Computed values

Crystal & Symmetry & Case & experiment & Functional & Remark & Result \\
\hline
yttrium disilicide (YSi$_2$) & I4/mmm & - & - & HSE03 & - & DOS within ~0.2 eV of E$_F$ 0.300 states/eV per atom; average Fermi velocity 9.029 10⁵ m/s \\
Al$_3$NiIrRu & P3m1 & with the lattice vectors of RuCoNiAl$_3$ & - & HSE12s & - & DOS within ~0.2 eV of E$_F$ 0.301 states/eV per atom \\
AgCu8 & I4/mmm & +2.4% biaxial strain in the (001) plane & - & DFT (PBEsol) & doubtful: the k-mesh, or the interpolation on it, may be too coarse & DOS within ~0.2 eV of E$_F$ 0.298 states/eV per atom \\
ZnCo$_2$Y & R3m & - & - & optB86b-vdW & - & DOS within ~0.2 eV of E$_F$ 1.069 states/eV per atom; average Fermi velocity 2.176 10⁵ m/s; spin polarization P close to the Fermi level -38.07 %; maximum local spin moment 1.172 μ_B \\
tetragonal tin monophosphide & - & - & - & SCAN & - & DOS within ~0.2 eV of E$_F$ 0.236 states/eV per atom; average Fermi velocity 14.11 10⁵ m/s \\
Cu2Sb-type manganese aluminum germanide & P4/nmm & +2% biaxial strain in (110), no Poisson relaxation & unstrained MnAlGe (Cu2Sb type, P4/nmm): ordered moment 1.7 μB (for Mn, M(I) site) & DFT (r2SCAN) & - & DOS within ~0.2 eV of E$_F$ 0.384 states/eV per atom; spin polarization P close to the Fermi level 37.53 %; maximum local spin moment 2.783 μ_B; E(ε) − E(0) 10.23 meV per atom; average in-plane stress (tensile positive) 5.003 GPa \\
rock-salt niobium(IV) carbide & - & - & - & DFT-LDA & - & DOS within ~0.2 eV of E$_F$ 0.363 states/eV per atom; average Fermi velocity 8.088 10⁵ m/s \\
GaCdZr$_4$ & I422 & +2% strain along [110], no Poisson relaxation & - & hybrid DFT (HSE06) & - & DOS within ~0.2 eV of E$_F$ 0.635 states/eV per atom; E(ε) − E(0) 4.671 meV per atom; longitudinal stress in uniaxial tension (+) or compression (−) 3.356 GPa \\
Mn2AlGe & I4mm & - & - & r2SCAN+rVV10 & - & DOS within ~0.2 eV of E$_F$ 0.595 states/eV per atom; average Fermi velocity 2.078 10⁵ m/s \\
MoHf$_4$ & I4/m & - & - & DFT (PBEsol) & - & DOS within ~0.2 eV of E$_F$ 1.199 states/eV per atom; arithmetic mean of the Voigt and Reuss shear moduli 50.94 GPa; Young's modulus (Voigt–Reuss–Hill average) 133.7 GPa; stiffness matrix element C11 167.2 GPa; stiffness matrix element C12 93.08 GPa; stiffness matrix element C13 81.50 GPa \\
zirconium monophosphide (ZrP) & R3m & - & - & AM05 & - & DOS within ~0.2 eV of E$_F$ 0.231 states/eV per atom; average Fermi velocity 3.627 10⁵ m/s \\
Al$_4$Pt$_2$Ru & R$\bar{3}$m & -2% uniaxial strain parallel to [0001] & - & hybrid DFT (HSE06) & - & DOS within ~0.2 eV of E$_F$ 0.215 states/eV per atom; E(ε) − E(0) 5.125 meV per atom; longitudinal stress in uniaxial tension (+) or compression (−) -5.515 GPa \\
InPt$_2$Sc & Fm$\bar{3}$m & - & - & DFT (r2SCAN) & - & DOS within ~0.2 eV of E$_F$ 0.423 states/eV per atom; average Fermi velocity 7.946 10⁵ m/s; intraband plasma frequency ω$_p$ (isotropic average) 6.423 eV; product of resistivity and electron mean free path, averaged over directions 9.771 10⁻¹⁶ Ω m² \\
B2 rhodium aluminide & Pm$\bar{3}$m & +1% uniaxial strain parallel to [110] & - & DFT (r2SCAN) & - & DOS within ~0.2 eV of E$_F$ 0.269 states/eV per atom; average Fermi velocity 5.763 10⁵ m/s; E(ε) − E(0) 1.205 meV per atom; longitudinal stress in uniaxial tension (+) or compression (−) 2.909 GPa \\
Rh$_2$WMg & P4/mmm & biaxially strained by +3% in the (100) plane & - & TASK & - & DOS within ~0.2 eV of E$_F$ 0.601 states/eV per atom \\
Hf$_3$S$_2$SeTe$_3$ & R3 & biaxially strained by -3% in the (0001) plane & - & DFT-LDA & - & DOS within ~0.2 eV of E$_F$ 0.303 states/eV per atom \\
NiTiSi$_4$ & P4/mmm & biaxially strained by +0.8% in the (100) plane & - & SCAN+rVV10 & - & DOS within ~0.2 eV of E$_F$ 0.348 states/eV per atom; E(ε) − E(0) 1.995 meV per atom; average in-plane stress (tensile positive) 2.511 GPa \\
ordered ZrS$_{0.5}$Se$_{0.5}$Te & P3m1 & under an applied pressure of 1 GPa & - & SOGGA11 & - & DOS within ~0.2 eV of E$_F$ 0.192 states/eV per atom \\
AlInHf$_2$C & P4/mmm & - & - & vdW-DF-cx & - & DOS within ~0.2 eV of E$_F$ 0.584 states/eV per atom \\
B2 ZnY & Pm$\bar{3}$m & - & C11 94 GPa, C12 46.5 GPa (single crystal, single-crystal measurement) & DFT-LDA & - & DOS within ~0.2 eV of E$_F$ 1.162 states/eV per atom; average Fermi velocity 2.779 10⁵ m/s; arithmetic mean of the Voigt and Reuss shear moduli 35.43 GPa; Young's modulus (Voigt–Reuss–Hill average) 91.41 GPa; stiffness matrix element C11 102.5 GPa; stiffness matrix element C12 57.62 GPa \\
ZrTiVS6 & Cm & - & - & rVV10 & - & DOS within ~0.2 eV of E$_F$ 0.499 states/eV per atom; spin polarization P close to the Fermi level 90.22 %; maximum local spin moment 0.924 μ_B \\
BaSrAg4 & Immm & - & - & SG4 & - & DOS within ~0.2 eV of E$_F$ 0.369 states/eV per atom \\
NbCd2 & P6/mmm & - & - & DFT (PBEsol) & - & DOS within ~0.2 eV of E$_F$ 1.134 states/eV per atom; average Fermi velocity 2.259 10⁵ m/s; arithmetic mean of the Voigt and Reuss shear moduli 47.36 GPa; Young's modulus (Voigt–Reuss–Hill average) 125.5 GPa; stiffness matrix element C11 181.7 GPa; stiffness matrix element C12 93.04 GPa \\
AlAgNiZr & P$\bar{6}$m2 & - & - & HSEsol & - & DOS within ~0.2 eV of E$_F$ 0.428 states/eV per atom \\
W$_2$TaGe$_6$ & C222 & - & - & hybrid DFT (HSE06) & - & DOS within ~0.2 eV of E$_F$ 0.272 states/eV per atom \\
Pt$_3$MoMg$_2$ & P4/mmm & - & - & DFT (PBEsol) & - & DOS within ~0.2 eV of E$_F$ 0.418 states/eV per atom; arithmetic mean of the Voigt and Reuss shear moduli 93.67 GPa; Young's modulus (Voigt–Reuss–Hill average) 238.2 GPa; stiffness matrix element C11 352.2 GPa; stiffness matrix element C12 52.63 GPa; stiffness matrix element C13 127.5 GPa \\
SnCuPd$_2$ & P4/mmm & - & - & r2SCAN+SOC & - & DOS within ~0.2 eV of E$_F$ 0.382 states/eV per atom; average Fermi velocity 7.052 10⁵ m/s \\
NiSc$_2$P & Amm2 & - & - & r2SCAN+rVV10 & - & DOS within ~0.2 eV of E$_F$ 0.572 states/eV per atom; average Fermi velocity 2.809 10⁵ m/s \\
Zn$_2$Rh$_3$Mo & P4/mmm & - & - & DFT (PBEsol) & - & DOS within ~0.2 eV of E$_F$ 0.611 states/eV per atom; arithmetic mean of the Voigt and Reuss shear moduli 100.3 GPa; Young's modulus (Voigt–Reuss–Hill average) 262.1 GPa; stiffness matrix element C11 380.6 GPa; stiffness matrix element C12 126.2 GPa; stiffness matrix element C13 194.3 GPa \\
AgMgCa$_4$ & P4/mmm & - & - & DFT-LDA & - & DOS within ~0.2 eV of E$_F$ 0.928 states/eV per atom \\
GePb4C & Cm & - & - & DFT (PBEsol) & - & DOS within ~0.2 eV of E$_F$ 0.346 states/eV per atom \\
MoTa$_4$ & R$\bar{3}$m & +2.25% strain along [11$\bar{2}$0], no Poisson relaxation & - & hybrid DFT (HSE06) & - & DOS within ~0.2 eV of E$_F$ 0.862 states/eV per atom; E(ε) − E(0) 8.005 meV per atom; longitudinal stress in uniaxial tension (+) or compression (−) 6.566 GPa \\